## La₃Ti₂RuO₉ (#123), 16 GPa
LDA results
mean atomic volume: 11.0 Å^3/atom

## ZnAl2P2I2 (R3m), at 2 GPa
LDA results
density of electronic states g(E) within roughly 0.4 eV on either side of the Fermi level: 0.308 states/eV per atom

## TiFe₂Co₂Ni₇ (#115)
vdW-DF-cx results
formation enthalpy: -0.17 eV atom⁻¹

## ZrVWC₂ (#160), -1.2% (0001) biaxial strain
PBEsol results
unit cell dimension a: 3.055 Å
lattice parameter c: 21.93 Å
mass per unit volume: 9.837 g cm⁻³
nearest-neighbor distance averaged over all atoms: 2.116 Å
minimum distance from Zr to its nearest neighbors: 2.222 Å
maximum first-shell bond length around zirconium: 2.222 Å

## Li₄SnSiAs₄ (#38), using the Li₄SnSiP₄ cell parameters
PBEsol results
nearest-neighbor distance averaged over all atoms: 2.437 Å
avg. 1NN shell distance (As site): 2.496 Å

## Li₂SbNbO₆ (#148), uniaxial [112̄0] strain of -1%
PBEsol results
remark: doubtful
average electron effective mass: 0.73 m_e

## Al6P4SbAs (Cm)
PBEsol results
frequency of the lowest Γ-point optical mode (negative values denote imaginary frequencies): 75.84 cm⁻¹

## Cd₂HgZnSe₄ (#8)
PBE results
remark: without LO-TO splitting
highest phonon wavenumber at q = 0 (without LO–TO splitting): 194 cm⁻¹

## TiMoRu₂ (#123)
r2SCAN results
density of electronic states g(E) within roughly 0.2 eV on either side of the Fermi level: 0.702 states/eV per atom
mean carrier speed at the Fermi energy: 4.570 10⁵ m/s

## Li2PdGa (F-43m)
optB88-vdW results
Fermi-level density of states: 0.368 states/eV per atom
mean carrier speed at the Fermi energy: 8.403 10⁵ m/s

## WSi₂ (#191)
WC results
mean atomic volume: 13.9 Å^3/atom
expt.: WSi2 (I4/mmm): volume = 13.48 Å³/atom (diffraction)

## kesterite Cu₂ZnSnSe₄, +1.2% (001) biaxial strain
PET-MAD-S 1.6 (machine-learned potential) results
energy relative to the unstrained structure: 1.304 meV per atom
average in-plane normal stress (+ tensile, − compressive): 0.744 GPa